Simulation summary

Crystal, Symmetry, System, Theory, Result, measured
Ti₆AuSn, Pm3̄, -, r2SCAN, elastic shear modulus 75 GPa; E 189 GPa, -
ordered Mg₀.₂₅Zn₀.₇₅Se, I4̄2m, point defect Rb_Mg, "r2SCAN, against HSE06's band edges", "acceptor energy level EA measured from the top of the valence band 0.99 eV; min(ET − EV, EC − ET) for the deepest defect level 0.99 eV", -
AlN (aluminium nitride), -, -, r2SCAN+rVV10, flatness of the equilibrium crystal shape 1; fraction of the Wulff shape covered by the predominant {hkl} family 39 %; average surface energy of the equilibrium crystal shape 2.97 J/m2, -
GeAs₄Te₇, P3̄m1, point defect Ag_As, "the study of a defect (r2SCAN+rVV10, against HSE06's band edges)", defect formation enthalpy at mid-gap EF under the growth conditions most favourable to the defect -0.34 eV, -
Na₃GdI₂Br₄, P2₁/c, -, r2SCAN, elastic shear modulus 9 GPa; E 22 GPa, -
Ni₁₆AlSn₁₅O₄₈, R3, -, r2SCAN+U, elastic shear modulus 70 GPa; E 187 GPa, -
ScNiSn, P6̄2c, -, r2SCAN, ΔHf -0.65 eV per atom, -
BaTe2, I4/mcm, (101) surface, r2SCAN+rVV10, surface formation energy 0.53 J/m2, -
Na₂AgP, Cmcm, -, HSE06, theoretical bandgap energy 1.27 eV, -
Y3InO6, Ia-3, neutral O vacancy, HSE06, total magnetic moment change ΔM upon vacancy formation 0.00 μB, -
CaIrSi₂(131), Cmcm, -, r2SCAN, work function φ 4.01 eV, -
Ba₆Mo₃O₁₂(SO₆), R3, -, HSE06, net magnetization 0.00 Bohr magnetons per atom, -
defect stannite zinc selenogallate, -, -, r2SCAN, ΔHf -0.76 eV per atom, -
NdAuAl, Pnma, -, r2SCAN, ρ_calc 9.18 g/cm^3; energy relative to competing phases -16 meV per atom; D(EF) 0.71 per eV per atom, -
Zr₁₅N₁₆, P1̄, -, r2SCAN, ΔHf -1.91 eV per atom, -
GdPb, P4/mmm, -, r2SCAN, elastic shear modulus 19 GPa; E 52 GPa, -
Sb10Se3, R-3m, -, HSE06+D3, net magnetization 0.00 Bohr magnetons per atom, -
NbMo2Re, Immm, -, r2SCAN, elastic shear modulus 129 GPa; E 335 GPa, -
Sr2Bi2S5, P-3m1, -, r2SCAN, shallow-donor binding energy in the hydrogenic effective-mass approximation 19.0 meV; effective donor Bohr radius aD 14.3 angstrom; ε_static (point-charge screening) 27.9, -
LuAg2Cd, Fm-3m, (211) surface, r2SCAN, surface formation energy 1.20 J/m2, -
zabuyelite (dilithium carbonate), C2/c, -, HSE06, theoretical bandgap energy 7.20 eV, "optical gap 7.5 eV (roughly, between 7.1 and 7.6 eV by the onset's assumed shape, at 295 K, by reflection electron energy loss spectroscopy)"
Cu₃Sn₄, C2/m, -, r2SCAN, elastic shear modulus 29 GPa; E 78 GPa, -
LiNb3Cl8, Cmce, -, r2SCAN, average volume per atom 24.1 A^3/atom, -
La₄O₄Se₃, Amm2, -, HSE06, theoretical minimum vertical gap between the valence and conduction bands 2.01 eV, band gap 1.89 eV (diffuse reflectance)
Ti₃Nb₂MoB₄(012), P2/m, -, the study of adsorption in HSE06+D4 (starting from r2SCAN's structures), E_ads of CO (HSE06+D4) -3.252 eV, -
Ba₄CaTi₅O₁₅, Cm, -, r2SCAN, ρ_calc 5.57 g/cm^3; energy relative to competing phases 20 meV per atom; crystal binding energy relative to isolated atoms 6.45 eV per atom, -
PbSnTe2, P4/mmm, interstitial H, "r2SCAN+rVV10, against HSE06's band edges", H⁺ interstitial formation energy at the valence band edge 1.62 eV, -
HfZr4N, P63/mmc, (21-30) surface, r2SCAN, work function φ 3.26 eV, -
ordered Ba₀.₂₅Sr₀.₇₅Ag, Pm, -, r2SCAN, net magnetization 0.00 Bohr magnetons per atom, -
ordered Ba₀.₁₂₅Ca₀.₈₇₅F₂, Fm3̄m, -, r2SCAN, bulk modulus B0 84 GPa, -
Tm₆NpO₁₂, R3̄, -, r2SCAN, ρ_calc 9.49 g/cm^3; energy relative to competing phases -53 meV per atom, -
Cu2Al2TeS3, C2, -, r2SCAN+rVV10, ρ_calc 4.17 g/cm^3; energy relative to competing phases 45 meV per atom; crystal binding energy relative to isolated atoms 4.22 eV per atom, -